{"compound": "As4GaIn4P (100)", "space_group": "I-4m2, no. 119", "system": "4.2 Å thick layer", "method": "PBEsol", "ionization energy [eV]": 5.11}
{"compound": "wurtzite GaP", "space_group": "P63mc", "system": "(11-20) surface, 3.8 Å film", "method": "HSE06@PBE", "ionization energy [eV]": 6.28, "expt.": "GaP (F-43m): ionisation energy = 6.01 eV"}
{"compound": "AsIn3Sb2 (010)", "space_group": "Imm2, no. 44", "system": "20.7 Å thick layer", "method": "PBE", "ionization energy [eV]": 4.55}
{"compound": "1T-HfSe2", "space_group": "P-3m1", "system": "sheet, 2 layers", "method": "r2SCAN+rVV10", "ionization energy [eV]": 5.80}
{"compound": "FPSrZn (100)", "space_group": "P4/nmm, no. 129", "system": "4.0 Å thick layer", "method": "PBE", "ionization energy [eV]": 4.44}
{"compound": "ZrSnS4", "space_group": "P2/m", "system": "sheet, 3 layers", "method": "r2SCAN+rVV10", "ionization energy [eV]": 6.91}
{"compound": "chalcopyrite magnesium silicon nitride (110)", "system": "6.5 Å thick layer", "method": "TPSS", "ionization energy [eV]": 5.20}
{"compound": "AlAs2Ga (010)", "space_group": "Cm, no. 8", "system": "10.1 Å thick layer", "method": "MS2", "ionization energy [eV]": 5.37}
{"compound": "H2Mg2O3", "space_group": "P-3m1, no. 164", "system": "atomically thin sheet, 1 ML", "method": "LDA", "ionization energy [eV]": 3.93}
{"compound": "CdI2-type tin(IV) selenide", "system": "atomically thin sheet, 1 ML", "method": "LDA", "ionization energy [eV]": 6.16}
{"compound": "Sn2S3Se", "space_group": "Cm", "system": "sheet, 1 layer", "method": "LDA", "remark": "doubtful", "ionization energy [eV]": 6.57}
{"compound": "indium(I) iodide (001)", "space_group": "Cmcm, no. 63", "system": "11.7 Å thick layer", "method": "r²SCAN", "ionization energy [eV]": 5.49}
{"compound": "In3AlGa2N6", "space_group": "P31m", "system": "(10-10) surface, 10.1 Å film", "method": "PBE", "ionization energy [eV]": 5.38}
{"compound": "platinum(IV) sulfide", "space_group": "P-3m1, no. 164", "system": "atomically thin sheet, 1 ML", "method": "optB88-vdW", "ionization energy [eV]": 6.53}
{"compound": "Sc2InN3", "space_group": "I4/mmm", "system": "(110) surface, 4.5 Å film", "method": "PBE", "ionization energy [eV]": 3.81}
{"compound": "SnGeS4", "space_group": "I41/a", "system": "sheet, 2 layers", "method": "r2SCAN+D3(BJ)", "ionization energy [eV]": 6.10}
{"compound": "rutile stannic oxide (101)", "system": "10.8 Å thick layer", "method": "r2SCAN+D3(BJ)", "ionization energy [eV]": 7.52, "expt.": "SnO2 (P42/mnm): ionisation energy = 7.9 eV (valence band maximum relative to vacuum)"}
{"compound": "GaInN2", "system": "thin (11-20)-oriented layer, ≈8-Å-thick layer with the outermost In substituted by Sc, indices in the ordered crystal's lattice basis", "method": "LDA", "ionization energy [eV]": 4.60}
{"compound": "Al4AsP2Sb (11-20)", "space_group": "R3m, no. 160", "system": "6.1 Å thick layer", "method": "PBE", "ionization energy [eV]": 5.12}
{"compound": "Tl2BiSbSe4", "space_group": "C2/m", "system": "(010) surface, 10.5 Å film", "method": "HSE06", "ionization energy [eV]": 4.52}
{"compound": "calcium orthoplumbate (010)", "space_group": "Pbam, no. 55", "system": "5.0 Å thick layer", "method": "PBE+D3", "ionization energy [eV]": 4.76}
{"compound": "rock-salt magnesia (110)", "system": "8.9 Å thick layer", "method": "r2SCAN+rVV10", "ionization energy [eV]": 4.89, "expt.": "MgO (Fm-3m): ionisation energy = 6.7 eV (MIES)"}
{"compound": "GeSi7 (010)", "space_group": "Cmm2, no. 35", "system": "19.0-Å-thick slab passivated with hydrogen", "method": "PBE", "ionization energy [eV]": 4.38}
{"compound": "MoS6W2", "space_group": "Cm, no. 8", "system": "atomically thin sheet, 1 ML", "method": "HSE06@PBE", "ionization energy [eV]": 5.96}
{"compound": "As2Ga3N (11-20)", "space_group": "P3m1, no. 156", "system": "7.4 Å thick layer", "method": "LDA", "ionization energy [eV]": 5.34}
{"compound": "BN", "space_group": "Fmm2", "system": "sheet, 2 layers", "method": "revPBE", "ionization energy [eV]": 5.66}
{"compound": "Br2I2PbSn", "system": "atomically thin sheet", "method": "rSCAN", "ionization energy [eV]": 6.44}
{"compound": "HfO2", "system": "(010) film, about 8 Å thick, with Ti for the outermost Hf", "method": "PBEsol", "ionization energy [eV]": 4.85}
{"compound": "tetragonal potassium hydrogen difluoride (100)", "system": "5.6 Å thick layer", "method": "r²SCAN", "ionization energy [eV]": 8.89}
{"compound": "Cd2Te3Zn (11-20)", "space_group": "P3m1, no. 156", "system": "4.5 Å thick layer", "method": "PBEsol", "ionization energy [eV]": 5.39}
{"compound": "wurtzite cadmium sulphide (10-10)", "space_group": "P63mc, no. 186", "system": "14.5 Å thick layer", "method": "vdW-DF2", "ionization energy [eV]": 6.19, "expt.": "CdS (P63mc): ionisation energy = 7.26 eV (photoemission)"}
{"compound": "antimony sulfide", "space_group": "R-3m, no. 166", "system": "atomically thin sheet, number of layers: 2", "method": "PBE+D3", "ionization energy [eV]": 5.82}